First-principles data

Formula  Space group  observed  Theory  Remark  Result
sulvanite-type copper tantalum telluride  -  -  r2SCAN+rVV10  -  κL along a at 300 K (BTE, r2SCAN) 5.00 W/mK; component of the lattice thermal conductivity tensor along b at 300 K (DFT-r2SCAN, BTE) 5.00 W/mK; lattice thermal conductivity κL in the c direction at 300 K from the phonon BTE with the r2SCAN functional 5.00 W/mK; cutoff MFP giving half of the total lattice thermal conductivity at 300 K by the BTE with the r2SCAN meta-GGA 83.5 nm; mean κ_lat at 300 K with no phonon–isotope scattering (r2SCAN phonon BTE) 5.07 W/mK; four-phonon scattering fraction for heat-carrying modes at 300 K from the Boltzmann transport equation with r2SCAN 8.2 %
Bi2MgO6  P42/mnm  -  r2SCAN  -  κL along a at 300 K (BTE, r2SCAN) 13.29 W/mK; component of the lattice thermal conductivity tensor along b at 300 K (DFT-r2SCAN, BTE) 13.29 W/mK; lattice thermal conductivity κL in the c direction at 300 K from the phonon BTE with the r2SCAN functional 13.86 W/mK; cutoff MFP giving half of the total lattice thermal conductivity at 300 K by the BTE with the r2SCAN meta-GGA 74.6 nm; mean κ_lat at 300 K with no phonon–isotope scattering (r2SCAN phonon BTE) 13.52 W/mK; four-phonon scattering fraction for heat-carrying modes at 300 K from the Boltzmann transport equation with r2SCAN 4.6 %
fergusonite lutetium niobate  -  -  r2SCAN  -  κL along a at 300 K (BTE, r2SCAN) 5.43 W/mK; component of the lattice thermal conductivity tensor along b at 300 K (DFT-r2SCAN, BTE) 4.06 W/mK; lattice thermal conductivity κL in the c direction at 300 K from the phonon BTE with the r2SCAN functional 5.26 W/mK; cutoff MFP giving half of the total lattice thermal conductivity at 300 K by the BTE with the r2SCAN meta-GGA 19.5 nm; mean κ_lat at 300 K with no phonon–isotope scattering (r2SCAN phonon BTE) 4.96 W/mK; four-phonon scattering fraction for heat-carrying modes at 300 K from the Boltzmann transport equation with r2SCAN 6.8 %
NdTaO4 (neodymium tantalate)  #14  -  r2SCAN  -  κL along a at 300 K (BTE, r2SCAN) 1.95 W/mK; component of the lattice thermal conductivity tensor along b at 300 K (DFT-r2SCAN, BTE) 3.23 W/mK; lattice thermal conductivity κL in the c direction at 300 K from the phonon BTE with the r2SCAN functional 4.37 W/mK; cutoff MFP giving half of the total lattice thermal conductivity at 300 K by the BTE with the r2SCAN meta-GGA 11.8 nm; mean κ_lat at 300 K with no phonon–isotope scattering (r2SCAN phonon BTE) 3.20 W/mK; four-phonon scattering fraction for heat-carrying modes at 300 K from the Boltzmann transport equation with r2SCAN 10.2 %
CuPt-ordered InGaP2  R3m  -  r2SCAN  -  κL along a at 300 K (BTE, r2SCAN) 45.66 W/mK; component of the lattice thermal conductivity tensor along b at 300 K (DFT-r2SCAN, BTE) 45.66 W/mK; lattice thermal conductivity κL in the c direction at 300 K from the phonon BTE with the r2SCAN functional 42.27 W/mK; cutoff MFP giving half of the total lattice thermal conductivity at 300 K by the BTE with the r2SCAN meta-GGA 332.8 nm; mean κ_lat at 300 K with no phonon–isotope scattering (r2SCAN phonon BTE) 45.72 W/mK; four-phonon scattering fraction for heat-carrying modes at 300 K from the Boltzmann transport equation with r2SCAN 20.1 %
TlBaIO6  P312  -  r2SCAN  -  κL along a at 300 K (BTE, r2SCAN) 2.32 W/mK; component of the lattice thermal conductivity tensor along b at 300 K (DFT-r2SCAN, BTE) 2.32 W/mK; lattice thermal conductivity κL in the c direction at 300 K from the phonon BTE with the r2SCAN functional 1.83 W/mK; cutoff MFP giving half of the total lattice thermal conductivity at 300 K by the BTE with the r2SCAN meta-GGA 24.2 nm; mean κ_lat at 300 K with no phonon–isotope scattering (r2SCAN phonon BTE) 2.16 W/mK; four-phonon scattering fraction for heat-carrying modes at 300 K from the Boltzmann transport equation with r2SCAN 10.1 %
Mg2PbSiP4  #82  -  r2SCAN  -  κL along a at 300 K (BTE, r2SCAN) 12.96 W/mK; component of the lattice thermal conductivity tensor along b at 300 K (DFT-r2SCAN, BTE) 12.96 W/mK; lattice thermal conductivity κL in the c direction at 300 K from the phonon BTE with the r2SCAN functional 11.59 W/mK; cutoff MFP giving half of the total lattice thermal conductivity at 300 K by the BTE with the r2SCAN meta-GGA 289.3 nm; mean κ_lat at 300 K with no phonon–isotope scattering (r2SCAN phonon BTE) 12.68 W/mK; four-phonon scattering fraction for heat-carrying modes at 300 K from the Boltzmann transport equation with r2SCAN 7.0 %
KBa2LaF8  #139  -  r2SCAN  -  κL along a at 300 K (BTE, r2SCAN) 3.05 W/mK; component of the lattice thermal conductivity tensor along b at 300 K (DFT-r2SCAN, BTE) 3.05 W/mK; lattice thermal conductivity κL in the c direction at 300 K from the phonon BTE with the r2SCAN functional 4.12 W/mK; cutoff MFP giving half of the total lattice thermal conductivity at 300 K by the BTE with the r2SCAN meta-GGA 34.0 nm; mean κ_lat at 300 K with no phonon–isotope scattering (r2SCAN phonon BTE) 3.41 W/mK; four-phonon scattering fraction for heat-carrying modes at 300 K from the Boltzmann transport equation with r2SCAN 8.0 %
ScNb3O9  P21/m  -  r2SCAN  -  κL along a at 300 K (BTE, r2SCAN) 3.35 W/mK; component of the lattice thermal conductivity tensor along b at 300 K (DFT-r2SCAN, BTE) 4.37 W/mK; lattice thermal conductivity κL in the c direction at 300 K from the phonon BTE with the r2SCAN functional 3.77 W/mK; cutoff MFP giving half of the total lattice thermal conductivity at 300 K by the BTE with the r2SCAN meta-GGA 35.4 nm; mean κ_lat at 300 K with no phonon–isotope scattering (r2SCAN phonon BTE) 3.82 W/mK; four-phonon scattering fraction for heat-carrying modes at 300 K from the Boltzmann transport equation with r2SCAN 5.0 %
AlSiCN  #156  -  r2SCAN  -  κL along a at 300 K (BTE, r2SCAN) 335.00 W/mK; component of the lattice thermal conductivity tensor along b at 300 K (DFT-r2SCAN, BTE) 335.00 W/mK; lattice thermal conductivity κL in the c direction at 300 K from the phonon BTE with the r2SCAN functional 231.94 W/mK; cutoff MFP giving half of the total lattice thermal conductivity at 300 K by the BTE with the r2SCAN meta-GGA 465.2 nm; mean κ_lat at 300 K with no phonon–isotope scattering (r2SCAN phonon BTE) 308.47 W/mK; four-phonon scattering fraction for heat-carrying modes at 300 K from the Boltzmann transport equation with r2SCAN 2.0 %
Sc2InS4  #227  -  r2SCAN  without scattering by electrons; metallic, and in good metals electrons carry most of the heat; the lattice part leaves out scattering by electrons, so may be too high  κL along a at 300 K (BTE, r2SCAN) 3.68 W/mK; component of the lattice thermal conductivity tensor along b at 300 K (DFT-r2SCAN, BTE) 3.68 W/mK; lattice thermal conductivity κL in the c direction at 300 K from the phonon BTE with the r2SCAN functional 3.68 W/mK; mean κ_lat at 300 K with no phonon–isotope scattering (r2SCAN phonon BTE) 3.69 W/mK; maximum directional lattice thermal conductivity at 300 K from the Boltzmann transport equation with r2SCAN 3.68 W/mK
Mn3FeS6  #148  -  r2SCAN  without scattering by electrons or spins; metallic, and in good metals electrons carry most of the heat; the lattice part leaves out scattering by electrons, so may be too high  κL along a at 300 K (BTE, r2SCAN) 2.36 W/mK; component of the lattice thermal conductivity tensor along b at 300 K (DFT-r2SCAN, BTE) 2.36 W/mK; lattice thermal conductivity κL in the c direction at 300 K from the phonon BTE with the r2SCAN functional 1.63 W/mK; mean κ_lat at 300 K with no phonon–isotope scattering (r2SCAN phonon BTE) 2.12 W/mK; maximum directional lattice thermal conductivity at 300 K from the Boltzmann transport equation with r2SCAN 2.36 W/mK
chalcopyrite zinc germanium arsenide  -  thermal conductivity 0.11 W/(cm K) (300 K), thermal conductivity 11 W/(m K) (300 K)  r2SCAN  -  κL along a at 300 K (BTE, r2SCAN) 19.33 W/mK; component of the lattice thermal conductivity tensor along b at 300 K (DFT-r2SCAN, BTE) 19.33 W/mK; lattice thermal conductivity κL in the c direction at 300 K from the phonon BTE with the r2SCAN functional 20.07 W/mK; cutoff MFP giving half of the total lattice thermal conductivity at 300 K by the BTE with the r2SCAN meta-GGA 214.1 nm; mean κ_lat at 300 K with no phonon–isotope scattering (r2SCAN phonon BTE) 20.19 W/mK; four-phonon scattering fraction for heat-carrying modes at 300 K from the Boltzmann transport equation with r2SCAN 8.5 %
BeGeAs2  #122  -  r2SCAN  -  κL along a at 300 K (BTE, r2SCAN) 46.46 W/mK; component of the lattice thermal conductivity tensor along b at 300 K (DFT-r2SCAN, BTE) 46.46 W/mK; lattice thermal conductivity κL in the c direction at 300 K from the phonon BTE with the r2SCAN functional 45.25 W/mK; cutoff MFP giving half of the total lattice thermal conductivity at 300 K by the BTE with the r2SCAN meta-GGA 328.6 nm; mean κ_lat at 300 K with no phonon–isotope scattering (r2SCAN phonon BTE) 48.78 W/mK; four-phonon scattering fraction for heat-carrying modes at 300 K from the Boltzmann transport equation with r2SCAN 6.0 %
2H-MoS2  P63/mmc  thermal conductivity 52 W/(m K) (in the basal plane, 298 K, few-layer, laser-power-dependent Raman), thermal conductivity 4.75 W/(m K) (along c, 295 K, time-domain thermoreflectance)  r2SCAN+rVV10  -  κL along a at 300 K (BTE, r2SCAN) 99.57 W/mK; component of the lattice thermal conductivity tensor along b at 300 K (DFT-r2SCAN, BTE) 99.57 W/mK; lattice thermal conductivity κL in the c direction at 300 K from the phonon BTE with the r2SCAN functional 4.33 W/mK; cutoff MFP giving half of the total lattice thermal conductivity at 300 K by the BTE with the r2SCAN meta-GGA 157.3 nm; mean κ_lat at 300 K with no phonon–isotope scattering (r2SCAN phonon BTE) 81.25 W/mK; four-phonon scattering fraction for heat-carrying modes at 300 K from the Boltzmann transport equation with r2SCAN 2.1 %
quartz-type BPO4  P3121  -  r2SCAN  -  κL along a at 300 K (BTE, r2SCAN) 9.96 W/mK; component of the lattice thermal conductivity tensor along b at 300 K (DFT-r2SCAN, BTE) 9.96 W/mK; lattice thermal conductivity κL in the c direction at 300 K from the phonon BTE with the r2SCAN functional 21.67 W/mK; cutoff MFP giving half of the total lattice thermal conductivity at 300 K by the BTE with the r2SCAN meta-GGA 31.7 nm; mean κ_lat at 300 K with no phonon–isotope scattering (r2SCAN phonon BTE) 13.92 W/mK; four-phonon scattering fraction for heat-carrying modes at 300 K from the Boltzmann transport equation with r2SCAN 15.4 %
CuAu-ordered copper indium sulfide  -  CuInS2 (chalcopyrite, I-42d): thermal conductivity 0.037 W/(cm K)  r2SCAN  -  κL along a at 300 K (BTE, r2SCAN) 10.00 W/mK; component of the lattice thermal conductivity tensor along b at 300 K (DFT-r2SCAN, BTE) 10.00 W/mK; lattice thermal conductivity κL in the c direction at 300 K from the phonon BTE with the r2SCAN functional 8.54 W/mK; cutoff MFP giving half of the total lattice thermal conductivity at 300 K by the BTE with the r2SCAN meta-GGA 174.9 nm; mean κ_lat at 300 K with no phonon–isotope scattering (r2SCAN phonon BTE) 9.57 W/mK; four-phonon scattering fraction for heat-carrying modes at 300 K from the Boltzmann transport equation with r2SCAN 22.8 %
ordered CuGa0.5Al0.5Te2  #82  -  r2SCAN+rVV10  -  κL along a at 300 K (BTE, r2SCAN) 12.32 W/mK; component of the lattice thermal conductivity tensor along b at 300 K (DFT-r2SCAN, BTE) 12.32 W/mK; lattice thermal conductivity κL in the c direction at 300 K from the phonon BTE with the r2SCAN functional 12.09 W/mK; cutoff MFP giving half of the total lattice thermal conductivity at 300 K by the BTE with the r2SCAN meta-GGA 277.6 nm; mean κ_lat at 300 K with no phonon–isotope scattering (r2SCAN phonon BTE) 12.50 W/mK; four-phonon scattering fraction for heat-carrying modes at 300 K from the Boltzmann transport equation with r2SCAN 16.0 %
ordered Mg0.4Cd0.2Zn0.4Se  #44  -  r2SCAN  -  κL along a at 300 K (BTE, r2SCAN) 8.27 W/mK; component of the lattice thermal conductivity tensor along b at 300 K (DFT-r2SCAN, BTE) 5.21 W/mK; lattice thermal conductivity κL in the c direction at 300 K from the phonon BTE with the r2SCAN functional 6.97 W/mK; cutoff MFP giving half of the total lattice thermal conductivity at 300 K by the BTE with the r2SCAN meta-GGA 108.3 nm; mean κ_lat at 300 K with no phonon–isotope scattering (r2SCAN phonon BTE) 7.05 W/mK; four-phonon scattering fraction for heat-carrying modes at 300 K from the Boltzmann transport equation with r2SCAN 14.2 %
CaY2O4  Fd-3m  -  r2SCAN  -  κL along a at 300 K (BTE, r2SCAN) 16.61 W/mK; component of the lattice thermal conductivity tensor along b at 300 K (DFT-r2SCAN, BTE) 16.61 W/mK; lattice thermal conductivity κL in the c direction at 300 K from the phonon BTE with the r2SCAN functional 16.61 W/mK; cutoff MFP giving half of the total lattice thermal conductivity at 300 K by the BTE with the r2SCAN meta-GGA 127.8 nm; mean κ_lat at 300 K with no phonon–isotope scattering (r2SCAN phonon BTE) 16.70 W/mK; 4-phonon to total scattering rate ratio τ_4ph⁻¹/τ_tot⁻¹ for heat-carrying modes at 300 K (r2SCAN) 3.78 %
Mg3N2  Ia-3  -  r2SCAN  -  κL along a at 300 K (BTE, r2SCAN) 14.47 W/mK; component of the lattice thermal conductivity tensor along b at 300 K (DFT-r2SCAN, BTE) 14.47 W/mK; lattice thermal conductivity κL in the c direction at 300 K from the phonon BTE with the r2SCAN functional 14.47 W/mK; cutoff MFP giving half of the total lattice thermal conductivity at 300 K by the BTE with the r2SCAN meta-GGA 68.6 nm; mean κ_lat at 300 K with no phonon–isotope scattering (r2SCAN phonon BTE) 14.93 W/mK; four-phonon scattering fraction for heat-carrying modes at 300 K from the Boltzmann transport equation with r2SCAN 1.7 %
YAlGeO5  #55  -  r2SCAN  -  κL along a at 300 K (BTE, r2SCAN) 9.25 W/mK; component of the lattice thermal conductivity tensor along b at 300 K (DFT-r2SCAN, BTE) 11.21 W/mK; lattice thermal conductivity κL in the c direction at 300 K from the phonon BTE with the r2SCAN functional 12.22 W/mK; cutoff MFP giving half of the total lattice thermal conductivity at 300 K by the BTE with the r2SCAN meta-GGA 68.5 nm; mean κ_lat at 300 K with no phonon–isotope scattering (r2SCAN phonon BTE) 11.03 W/mK; four-phonon scattering fraction for heat-carrying modes at 300 K from the Boltzmann transport equation with r2SCAN 2.7 %
Ga2Sn2S5  #33  -  r2SCAN  -  κL along a at 300 K (BTE, r2SCAN) 1.31 W/mK; lattice thermal conductivity κL in the c direction at 300 K from the phonon BTE with the r2SCAN functional 1.31 W/mK; cutoff MFP giving half of the total lattice thermal conductivity at 300 K by the BTE with the r2SCAN meta-GGA 43.4 nm; four-phonon scattering fraction for heat-carrying modes at 300 K from the Boltzmann transport equation with r2SCAN 10.8 %
Er7IrI12  #148  -  r2SCAN  -  κL along a at 300 K (BTE, r2SCAN) 0.54 W/mK; component of the lattice thermal conductivity tensor along b at 300 K (DFT-r2SCAN, BTE) 0.54 W/mK; lattice thermal conductivity κL in the c direction at 300 K from the phonon BTE with the r2SCAN functional 0.65 W/mK; cutoff MFP giving half of the total lattice thermal conductivity at 300 K by the BTE with the r2SCAN meta-GGA 26.2 nm; mean κ_lat at 300 K with no phonon–isotope scattering (r2SCAN phonon BTE) 0.58 W/mK; four-phonon scattering fraction for heat-carrying modes at 300 K from the Boltzmann transport equation with r2SCAN 7.0 %